Simulation summary

We ran SevenNet-0 (machine-learned potential) on ScGa$_3$O$_6$ (R3, rhombohedral) and found that its modulus of rigidity (Hill average) is 72.47 GPa, its Young's modulus E in the Hill approximation is 192.9 GPa, its c$_{11}$ is 319.3 GPa, its c$_{12}$ is 162.9 GPa, its c$_{13}$ is 120.6 GPa and its c$_{33}$ is 279.5 GPa. When TaW$_2$Mo (Cmm2, orthorhombic) is calculated with EAM (force field), the modulus of rigidity (Hill average) is 120.5 GPa, the Young's modulus E in the Hill approximation is 314.5 GPa, the polycrystalline Poisson's ratio ν (Hill average) is 0.304, the longitudinal sound velocity v$_l$ (polycrystalline) is 5.104 km/s, the polycrystalline transverse sound velocity is 2.706 km/s and the θ$_D$ from the mean sound velocity is 355.4 K. We ran GFN1-xTB (tight binding) on Co$_2$PtNi$_3$Si$_6$ (Pm, monoclinic) and found that its modulus of rigidity (Hill average) is 37.67 GPa, its Young's modulus E in the Hill approximation is 102.3 GPa and its polycrystalline Poisson's ratio ν (Hill average) is 0.358. We ran PET-OMAD-S (machine-learned potential) on ordered Sc$_{0.6}$In$_{0.4}$N (C2/m, monoclinic) and found that its modulus of rigidity (Hill average) is 112.0 GPa, its Young's modulus E in the Hill approximation is 279.4 GPa, its polycrystalline Poisson's ratio ν (Hill average) is 0.247, its longitudinal sound velocity v$_l$ (polycrystalline) is 7.358 km/s, its polycrystalline transverse sound velocity is 4.262 km/s and its θ$_D$ from the mean sound velocity is 620.3 K. We ran DFT-PBE on RuNiSi$_2$ (Pmn2$_1$, orthorhombic) and found that its modulus of rigidity (Hill average) is 111.9 GPa, its Young's modulus E in the Hill approximation is 281.5 GPa, its polycrystalline Poisson's ratio ν (Hill average) is 0.258, its longitudinal sound velocity v$_l$ (polycrystalline) is 7.056 km/s, its polycrystalline transverse sound velocity is 4.029 km/s and its θ$_D$ from the mean sound velocity is 566.8 K. When ordered Si$_{0.5}$Ge$_{1.5}$N$_2$O (P1, triclinic) is calculated with MACE-MPA-0+D3(BJ) (machine-learned potential), the modulus of rigidity (Hill average) is 61.14 GPa, the Young's modulus E in the Hill approximation is 149.5 GPa, the max. Γ phonon freq. (computed cell) is 931.8 cm-1 and the enthalpy of mixing ΔH$_{mix}$ from the Cmc21 end members Si$_2$N$_2$O and Ge$_2$N$_2$O is 1.532 meV/atom. We ran PET-OMAD-S+D3(BJ) (machine-learned potential) on La3YGe2I4 (Pm) and found that its modulus of rigidity (Hill average) is 9.98 GPa, its Young's modulus E in the Hill approximation is 26.75 GPa, its max. Γ phonon freq. (computed cell) is 184.9 cm-1, its enthalpy of mixing ΔH$_{mix}$ from the R-3m end members La$_2$GeI$_2$ and Y$_2$GeI$_2$ is 3.737 meV/atom and its polycrystalline Poisson's ratio ν (Hill average) is 0.340. We ran PET-OMat-S (machine-learned potential) on indium(III) antimonide (InSb) and found that its modulus of rigidity (Hill average) is 16.39 GPa, its Young's modulus E in the Hill approximation is 42.90 GPa, its c$_{11}$ is 50.10 GPa, its c$_{12}$ is 31.17 GPa, its c$_{44}$ is 23.66 GPa and its polycrystalline Poisson's ratio ν (Hill average) is 0.309. Experiment gives InSb (F-43m) a shear modulus of 22.1 GPa (isotropic average of measured elastic constants), a Young's modulus of 61.9 GPa (zincblende, isotropic polycrystal average), a C11 of 67.2 GPa (zincblende, 298 K), a C12 of 38 GPa, a C44 of 31.1 GPa (cubic) and a Poisson's ratio of 0.298 (isotropic average of measured elastic constants). When antifluorite potassium selenide is calculated with DFT-PBEsol, the modulus of rigidity (Hill average) is 8.83 GPa, the Young's modulus E in the Hill approximation is 22.68 GPa, the c$_{11}$ is 31.02 GPa, the c$_{12}$ is 10.83 GPa and the c$_{44}$ is 8.10 GPa. We ran r2SCAN+D3(BJ) on AsPI$_6$ (R3, rhombohedral) and found that its modulus of rigidity (Hill average) is 6.13 GPa, its Young's modulus E in the Hill approximation is 14.64 GPa, its max. Γ phonon freq. (computed cell) is 276.9 cm-1, its enthalpy of mixing ΔH$_{mix}$ from the R-3 end members PI$_3$ and AsI$_3$ is 4.974 meV/atom and its polycrystalline Poisson's ratio ν (Hill average) is 0.193. When MgCd$_4$ZnSe$_6$ (Pm, monoclinic) is calculated with MACE-MPA-0 (machine-learned potential), the modulus of rigidity (Hill average) is 15.04 GPa, the Young's modulus E in the Hill approximation is 40.34 GPa, the polycrystalline Poisson's ratio ν (Hill average) is 0.341, the longitudinal sound velocity v$_l$ (polycrystalline) is 3.565 km/s, the polycrystalline transverse sound velocity is 1.749 km/s and the θ$_D$ from the mean sound velocity is 191.4 K. We ran PET-MAD-S 1.6 (machine-learned potential) on ordered Zr$_{0.5}$Ti$_{0.5}$Si (P2$_1$/m, monoclinic) and found that its modulus of rigidity (Hill average) is 93.55 GPa and its Young's modulus E in the Hill approximation is 227.5 GPa. When InGaAlAs$_3$ (P3m1, trigonal) is calculated with DFT-PBEsol, the modulus of rigidity (Hill average) is 34.98 GPa, the Young's modulus E in the Hill approximation is 89.13 GPa, the c$_{11}$ is 117.5 GPa, the c$_{12}$ is 41.59 GPa and the c$_{13}$ is 35.87 GPa. When zinc-blende AlAs (F-43m) is calculated with DFT-PBEsol, the modulus of rigidity (Hill average) is 39.37 GPa, the Young's modulus E in the Hill approximation is 99.97 GPa, the c$_{11}$ is 107.7 GPa, the c$_{12}$ is 54.55 GPa, the c$_{44}$ is 51.25 GPa and the polycrystalline Poisson's ratio ν (Hill average) is 0.270. Experimentally, it has a shear modulus of 44 GPa, a Young's modulus of 116 GPa, a C11 of 119.3 GPa (zinc blende, 300 K), a C12 of 57.5 GPa (zincblende), a C44 of 57.2 GPa (zinc blende, 300 K) and a Poisson's ratio of 0.26 (zincblende). When PdNiSi$_2$ (P4mm, tetragonal) is calculated with PET-OMat-S (machine-learned potential), the modulus of rigidity (Hill average) is 53.04 GPa, the Young's modulus E in the Hill approximation is 143.3 GPa, the c$_{11}$ is 176.1 GPa, the c$_{12}$ is 156.4 GPa, the c$_{13}$ is 122.9 GPa and the c$_{33}$ is 301.0 GPa. We ran PET-MAD-S 1.6+D3(BJ) (machine-learned potential) on ordered W$_{0.5}$Mo$_{0.5}$SeTe (Pmn2$_1$, orthorhombic) and found that its modulus of rigidity (Hill average) is 24.82 GPa, its Young's modulus E in the Hill approximation is 61.72 GPa and its polycrystalline Poisson's ratio ν (Hill average) is 0.243. We ran DFT-PBE on ordered Ga$_{0.5}$Al$_{0.5}$As$_{0.5}$P$_{0.5}$ (I2$_1$2$_1$2$_1$, orthorhombic) and found that its modulus of rigidity (Hill average) is 44.44 GPa, its Young's modulus E in the Hill approximation is 110.5 GPa, its enthalpy of mixing ΔH$_{mix}$ from the P-4m2 end members GaAlAs$_2$ and GaAlP$_2$ is 4.064 meV/atom, its polycrystalline Poisson's ratio ν (Hill average) is 0.243, its empirically predicted hardness H$_V$ is 6.711 GPa and its longitudinal sound velocity v$_l$ (polycrystalline) is 5.877 km/s. We ran PET-MAD-S 1.6 (machine-learned potential) on Mo$_4$IrPt$_3$ (Pmm2, orthorhombic) and found that its modulus of rigidity (Hill average) is 141.2 GPa and its Young's modulus E in the Hill approximation is 356.7 GPa. When YMn6Sn5Ge (P-6m2) is calculated with MACE-MPA-0 (machine-learned potential), the modulus of rigidity (Hill average) is 59.78 GPa, the Young's modulus E in the Hill approximation is 139.8 GPa, the max. Γ phonon freq. (computed cell) is 233.1 cm-1, the enthalpy of mixing ΔH$_{mix}$ from the P6/mmm end members YMn$_6$Sn$_6$ and YMn$_6$Ge$_6$ is 30.43 meV/atom, the polycrystalline Poisson's ratio ν (Hill average) is 0.169 and the longitudinal sound velocity v$_l$ (polycrystalline) is 4.398 km/s. We ran SevenNet-0+D3(BJ) (machine-learned potential) on W$_3$S$_4$Se$_2$ (Cm, monoclinic) and found that its modulus of rigidity (Hill average) is 26.35 GPa, its Young's modulus E in the Hill approximation is 70.27 GPa and its polycrystalline Poisson's ratio ν (Hill average) is 0.334. We ran PET-OMAD-S (machine-learned potential) on Sc2GaAlSe6 (R3) and found that its modulus of rigidity (Hill average) is 27.23 GPa, its Young's modulus E in the Hill approximation is 72.49 GPa, its c$_{11}$ is 109.5 GPa, its c$_{12}$ is 53.89 GPa, its c$_{13}$ is 52.05 GPa and its c$_{33}$ is 108.8 GPa. When NbMoN$_2$ (P-6m2, hexagonal) is calculated with PET-MAD-S 1.6 (machine-learned potential), the modulus of rigidity (Hill average) is 143.8 GPa, the Young's modulus E in the Hill approximation is 363.4 GPa, the c$_{11}$ is 445.5 GPa, the c$_{12}$ is 160.5 GPa, the c$_{13}$ is 131.8 GPa and the c$_{33}$ is 570.0 GPa. We ran EAM (force field) on PtCoCuNi5 (I212121) and found that its modulus of rigidity (Hill average) is 73.22 GPa, its Young's modulus E in the Hill approximation is 194.6 GPa, its max. Γ phonon freq. (computed cell) is 306.3 cm-1, its enthalpy of mixing ΔH$_{mix}$ from the P4/mmm end members PtCoNi$_6$ and PtCoCu$_6$ is 3.853 meV/atom, its polycrystalline Poisson's ratio ν (Hill average) is 0.329 and its longitudinal sound velocity v$_l$ (polycrystalline) is 5.046 km/s. We ran PET-OMat-S (machine-learned potential) on LiSr$_2$Ca$_2$GaAs$_4$ (Cm, monoclinic) and found that its modulus of rigidity (Hill average) is 22.47 GPa, its Young's modulus E in the Hill approximation is 56.25 GPa, its max. Γ phonon freq. (computed cell) is 439.1 cm-1 and its enthalpy of mixing ΔH$_{mix}$ from the Cm end members LiCa$_4$GaAs$_4$ and LiSr$_4$GaAs$_4$ is 15.30 meV/atom. When Li$_4$AgCl$_3$Br$_2$ (Immm, orthorhombic) is calculated with PET-MAD-S 1.6 (machine-learned potential), the modulus of rigidity (Hill average) is 14.46 GPa, the Young's modulus E in the Hill approximation is 37.96 GPa, the max. Γ phonon freq. (computed cell) is 337.1 cm-1, the polycrystalline Poisson's ratio ν (Hill average) is 0.313, the longitudinal sound velocity v$_l$ (polycrystalline) is 3.934 km/s and the polycrystalline transverse sound velocity is 2.053 km/s. We ran DFT-PBEsol on LaY$_2$AlO$_6$ (R3, rhombohedral) and found that its modulus of rigidity (Hill average) is 54.55 GPa, its Young's modulus E in the Hill approximation is 145.8 GPa, its c$_{11}$ is 263.3 GPa and its c$_{12}$ is 144.2 GPa. We ran SevenNet-0+D3(BJ) (machine-learned potential) on Hf$_2$ZrS$_2$Se$_4$ (Cm, monoclinic) and found that its modulus of rigidity (Hill average) is 21.16 GPa, its Young's modulus E in the Hill approximation is 53.27 GPa and its polycrystalline Poisson's ratio ν (Hill average) is 0.259. When zincblende Si$_{0.5}$Ge$_{0.5}$ is calculated with WC, the modulus of rigidity (Hill average) is 56.11 GPa, the Young's modulus E in the Hill approximation is 137.0 GPa, the polycrystalline Poisson's ratio ν (Hill average) is 0.221, the longitudinal sound velocity v$_l$ (polycrystalline) is 6.336 km/s, the polycrystalline transverse sound velocity is 3.793 km/s and the θ$_D$ from the mean sound velocity is 449.8 K. We ran Stillinger-Weber (force field) on ordered CdS$_{0.5}$Te$_{0.125}$Se$_{0.375}$ (P3m1, trigonal) and found that its modulus of rigidity (Hill average) is 33.65 GPa, its Young's modulus E in the Hill approximation is 84.00 GPa, its c$_{11}$ is 102.3 GPa, its c$_{12}$ is 34.52 GPa, its c$_{13}$ is 30.07 GPa and its c$_{33}$ is 106.8 GPa. When gallium antimonide (GaSb) is calculated with PET-MAD-S 1.6 (machine-learned potential), the modulus of rigidity (Hill average) is 28.73 GPa, the Young's modulus E in the Hill approximation is 72.00 GPa, the c$_{11}$ is 74.47 GPa, the c$_{12}$ is 35.65 GPa, the c$_{44}$ is 37.38 GPa and the polycrystalline Poisson's ratio ν (Hill average) is 0.253. Measurements on it find a shear modulus of 34.2 GPa (isotropic average of measured elastic constants), a Young's modulus of 88 GPa (zincblende, isotropic polycrystal average), a C11 of 88.34 GPa (cubic), a C12 of 40.33 GPa (single crystal, 293 K, ultrasonic), a C44 of 43.3 GPa (single crystal, 298 K, adiabatic) and a Poisson's ratio of 0.248 (isotropic average of measured elastic constants). We ran CHGNet 0.3.0 (machine-learned potential) on Zn4TiSiO8 (F-43m) and found that its modulus of rigidity (Hill average) is 40.24 GPa, its Young's modulus E in the Hill approximation is 112.3 GPa, its c$_{11}$ is 207.6 GPa, its c$_{12}$ is 163.9 GPa, its c$_{44}$ is 60.54 GPa and its max. Γ phonon freq. (computed cell) is 744.3 cm-1. We ran DFT (LDA) on ordered In$_{0.5}$Ga$_{0.5}$Se$_{0.5}$Te$_{0.5}$ (P3m1, trigonal) (remark: doubtful) and found that its modulus of rigidity (Hill average) is 16.37 GPa, its Young's modulus E in the Hill approximation is 41.34 GPa, its c$_{11}$ is 73.24 GPa, its c$_{12}$ is 23.05 GPa, its c$_{13}$ is 14.39 GPa and its c$_{33}$ is 33.40 GPa.